First-principles data

[optB88-vdW] ZrSiC2 (#186), -2% biaxial strain parallel to (0001): reciprocal of the direction-averaged inverse hole effective mass = 0.619 m₀, strain energy Es = 11.26 meV per atom, average in-plane stress (σxx + σyy)/2 (tensile > 0) = -6.804 GPa
[DFT (PBE)] SrAl2ZrO6 (R32), on the lattice of SrAl2TiO6: average nearest-neighbor distance = 1.964 Å, average of the 3 shortest interatomic distances from the Zr site = 2.061 Å
[SCAN] PbCuTiO4 (#107): electronic density of states near the Fermi level (within about 0.2 eV) = 0.116 states/eV per atom
[GLLB-SC] ordered In0.5Ga0.25Al0.25P (#115), -0.5% biaxial strain parallel to (001): electron effective mass = 0.16 m₀
[PBE0@PBE] ordered Ta1.5Nb0.5O5 (#6): theoretical min. direct gap = 5.193 eV
[PBE+D3(BJ)] Ti2VS2Se4 (#156), uniaxial strain ε = -0.75% along [1-100]: cell parameter a = 3.373 Å, c = 17.31 Å, ρ = 5.106 g/cc, average nearest-neighbor distance = 2.457 Å, smallest first-neighbour distance of titanium = 2.391 Å, longest Ti–neighbour distance in the first coordination sphere = 2.545 Å
[PET-MAD-S 1.6 (machine-learned potential)] AlB2-type YB2, uniaxial strain ε = -3% along [11-20]: volume per atom = 12.0 Å^3/atom [experiment: unstrained YB2 (P6/mmm): volume 12.12 Å³/atom (diffraction)]
[PET-OMat-S (machine-learned potential)] WHfSi2O8 (#44), (001) in-plane biaxial strain of +2%, no out-of-plane cell relaxation: strain energy Es = 10.96 meV per atom, average in-plane stress (σxx + σyy)/2 (tensile > 0) = 7.977 GPa
[DFT (PBEsol)] ZrNCl, 2D sheet: frequency of the lowest Γ-point optical mode (negative values denote imaginary frequencies) = 68.89 cm-1
[DFT (PBE)] VSnS2Se2, 2D sheet, uniaxially strained in-plane by -1.5%, normal to a shortest lattice vector: electronic density of states near the Fermi level (within about 0.2 eV) = 0.513 states/eV per atom, spin polarization ratio near the Fermi energy = 61.83 %, largest atomic spin magnetic moment = 0.926 μB, strain energy Es = 1.902 meV per atom, uniaxial stress (tension positive) = -0.959 N/m
[DFT (PBE)] Pb2BiTaS6 (#12): electron effective mass = 0.29 m₀
[DFT (PBE)] Zn2SSe (P3m1), P3m1 order with 25% unlike pairs: ΔE relative to the P63mc configuration = -0.242 meV per atom
[vdW-DF-cx] Lu4IrAuAg2 (R-3m): electronic density of states near the Fermi level (within about 0.2 eV) = 0.569 states/eV per atom
[WC] PdAg2Cu3Sn2 (#6): electronic density of states near the Fermi level (within about 0.2 eV) = 0.316 states/eV per atom
[vdW-DF] ordered GaSe0.75S0.25 (#156), +3.6% [11-20]/[0001] shear strain: reciprocal of the direction-averaged inverse hole effective mass = 0.270 m₀
[DFT (PBEsol)] Ti2N2O (Cmc21): B0 = 104 GPa